- TlAgSeCl6 (P312): r²SCAN+rVV10 shifted to the HSE06 gap direct absorption onset at α = 1 μm⁻¹ 2.87 eV, calculated E_onset − E_g 0.21 eV, direct absorption onset at α = 10 μm⁻¹ 3.06 eV, direct absorption coefficient at 589 nm 0.00 per μm, theoretical maximum power conversion efficiency of a 0.5 μm thick solar cell from direct absorption 5.6 %
- Fe5Co3 (C2): r²SCAN 3d-projected local density of states at the Fermi level per eV per iron atom 0.28, 3d-projected local density of states at the Fermi level per eV per cobalt atom 0.22
- La2Ni2In (P4/mbm): r²SCAN interband part of Im ε(ω) at a photon energy of 0.5 eV 84, interband part of Im ε(ω) at a photon energy of 0.75 eV 55, interband part of Im ε(ω) at a photon energy of 1 eV 32, interband part of Im ε(ω) at a photon energy of 1.25 eV 26, interband part of Im ε(ω) at a photon energy of 1.5 eV 26, interband part of Im ε(ω) at a photon energy of 2 eV 19
- Sr2PtGa4Ge3 (P-4m2): r²SCAN enthalpy of formation -0.5 eV atom⁻¹
- LaMnCoC2 (I-4m2): r²SCAN d ln μ/d ln V of the magnetic moment μ 2.53, bulk modulus of elasticity 153 GPa
- C13H13NO2 (P21): r²SCAN+rVV10 shifted to the HSE06 gap refractive index n at 44° from [100] (λ = 589 nm) 1.72, refractive index at 589 nm for light polarized along b 1.79, refractive index n for 589 nm light polarised at 40° to the c axis 1.94
- Sr3La2YTe6 (C2/m): r²SCAN+rVV10 C11 115 GPa, C12 13.4 GPa, C13 18.1 GPa, C22 82.8 GPa, C23 49.3 GPa, C33 78.1 GPa
- TiRhIr2Al4 (R-3m): r²SCAN maximum local spin magnetic moment μ_spin within a sphere 1.06 Bohr magnetons
- Sr2Pd2As (C2/m): r²SCAN+rVV10 reflectivity at 450 nm 44 %, reflectivity at 550 nm 45 %, reflectivity at 633 nm 42 %, reflectivity at 650 nm 42 %
- C16H8Cl2N6NiO4 (P-1): r²SCAN+rVV10 average Bader charge of Ni 1.19 e, average Bader charge of C 0.54 e, average Bader charge of O -1.18 e, average Bader charge of N -0.98 e, average Bader charge of H 0.25 e, average Bader charge of Cl -0.66 e
- LaPt2Ge2 (P21/m): r²SCAN CIELAB lightness L* 73, CIE a* 6, CIE b* 4, chroma C* 7
- MoO3 (Pna21): GW (G₀W₀@r²SCAN) calculated minimum vertical gap between the valence and conduction bands 3.44 eV, Z factor at the valence band edge 0.72, quasiparticle weight at the conduction band minimum 0.77, calculated band gap including spin-orbit coupling 3.37 eV, calculated SOC-corrected minimum direct gap 3.41 eV [experiment: MoO3 (orthorhombic alpha-MoO3, Pnma): smallest direct gap 3.2 eV (nanostructure, diffuse reflectance spectroscopy), band gap 3.2 eV]
- SrIrF6·2H2O (P21/c): r²SCAN magnetisation μ_0M 0.072 T
- Cu2TiSe3 (P21/m): HSE06 calculated minimum vertical gap between the valence and conduction bands 0.94 eV, calculated band gap including spin-orbit coupling 0.90 eV, calculated SOC-corrected minimum direct gap 0.94 eV
- BaIrBi3 (Pmn21): r²SCAN+rVV10 interband part of Im ε(ω) at a photon energy of 0.5 eV 55, interband part of Im ε(ω) at a photon energy of 0.75 eV 31, interband part of Im ε(ω) at a photon energy of 1 eV 28, interband part of Im ε(ω) at a photon energy of 1.25 eV 24, interband part of Im ε(ω) at a photon energy of 1.5 eV 20, interband part of Im ε(ω) at a photon energy of 2 eV 19
- TiV4Ga (Cmmm): r²SCAN 3d-projected local density of states at the Fermi level per eV per titanium atom 0.31, 3d-projected local density of states at the Fermi level per eV per vanadium atom 0.70, 4s-projected local density of states at the Fermi level per eV per gallium atom 0.036, 4p-projected local density of states at the Fermi level per eV per gallium atom 0.23